Computed values

* ordered Hg₀.₄Zn₀.₆S₀.₄Te₀.₆ (R3m): MACE-MPA-0 (machine-learned potential) formation energy per atom -0.37 eV/atom
* Ti-Pt-Li compound TiPt₃Li₂ (Cmmm): DFT-HSE06 formation energy per atom -0.87 eV/atom
* mercury magnesium telluride Hg₂MgTe₃ (I4/mmm): MACE-MPA-0 (machine-learned potential) formation energy per atom -0.29 eV/atom
* TiSnS₂Se₂ (P3̄m1): r2SCAN+D3(BJ) formation energy per atom -0.94 eV/atom
* In₃GaAl₂As₅P (Cm): PET-MAD-S 1.6 (machine-learned potential) formation energy per atom -0.46 eV/atom
* LaCaPO (R3̄m): DFT-PBEsol formation energy per atom -2.10 eV/atom
* AuIn₂AsS₂ (I4̄m2): DFT-r2SCAN formation energy per atom -0.37 eV/atom
* Pd-Ag-Sn-Bi compound Pd₃Ag₆Sn₂Bi (P3m1): PET-OMat-S (machine-learned potential) formation energy per atom -0.13 eV/atom
* In7Sn2 (P-31m): rSCAN (remark: doubtful: it includes the strain energy of another functional's geometry) formation energy per atom 0.06 eV/atom
* cesium cobalt bromide CsCoBr₃ (P6₃/mmc): DFT-PBEsol formation energy per atom -1.06 eV/atom
* Nb3GeN (Cmcm): DFT-r2SCAN (remark: doubtful: it includes the strain energy of another functional's geometry) formation energy per atom -0.78 eV/atom
* ordered Cd₀.₆Zn₀.₄Se (I4̄m2): DFT-r2SCAN formation energy per atom -0.78 eV/atom
* ordered Sn₀.₈Si₀.₂S₀.₈Se₁.₂ (P3m1): rev-vdW-DF2 formation energy per atom -0.37 eV/atom
* cobalt rhodium chloride CoRhCl₆ (R3̄): DFT-r2SCAN formation energy per atom -0.74 eV/atom
* ZnAsP (P3m1): TM formation energy per atom 0.13 eV/atom
* silver zinc gallium oxide AgZn₂GaO₄ (Ama2): vdW-DF-cx (remark: doubtful: it includes the strain energy of another functional's geometry) formation energy per atom -1.33 eV/atom
* Sc₃InGa₂Al₄P₁₀ (C2): DFT-HSE06 formation energy per atom -0.73 eV/atom
* Co2Si (P63/mmc): DFT-r2SCAN formation energy per atom -0.23 eV/atom; vs lab value: Co2Si (Pnma): formation enthalpy -27.6 kcal/mol (298 K, listed as formation energy)
* VNi5As (P4/mmm): DFT (LDA) formation energy per atom -0.21 eV/atom
* LaAuSbBi (Pmm2): MS2 (remark: doubtful: it includes the strain energy of another functional's geometry) formation energy per atom -0.77 eV/atom
* SrTeO3 (P21/c): MS2 (remark: doubtful: it includes the strain energy of another functional's geometry) formation energy per atom -2.12 eV/atom
* lead tantalum oxide Pb₂TaO₄ (I4/mmm): DFT-HSE06 formation energy per atom -1.71 eV/atom
* potassium nickel sulfide KNi₂S₂ (I4/mmm): r2SCAN+rVV10 formation energy per atom -0.76 eV/atom
* potassium ruthenium bismuth oxide KRuBi₂O₆ (R3): DFT-HSE06 (remark: doubtful: it includes the strain energy of another functional's geometry) formation energy per atom -1.13 eV/atom
* cesium cadmium sulfide Cs₂CdS₂ (Ibam): DFT-r2SCAN formation energy per atom -1.20 eV/atom
* PtZnPb2O6 (R3), R3 order with 47% unlike pairs: DFT-PBEsol formation energy per atom -0.96 eV/atom
* Nb-Ni-Rh compound Nb₄Ni₃Rh₅ (Pm): DFT-PBEsol formation energy per atom -0.26 eV/atom
* lanthanum chloride LaCl₃ (P6₃/mmc): DFT-HSE06 formation energy per atom -2.45 eV/atom; vs lab value: LaCl3 (P63/m): formation enthalpy -1072 kJ/mol (298.15 K, calorimetric data assessed by Cordfunke and Konings)
* AgAl2Te4 (P-42m): DFT-HSE06 formation energy per atom -0.41 eV/atom
* rubidium potassium copper arsenide RbK₄CuAs₂ (R3̄m): DFT-r2SCAN formation energy per atom -0.46 eV/atom
* niobium bismuth oxide NbBi₆O₁₂ (R3̄): SevenNet-l3i5 (machine-learned potential) formation energy per atom -1.45 eV/atom
* Ag-Au-Ga compound AgAuGa₈ (C222): DFT-r2SCAN formation energy per atom 0.02 eV/atom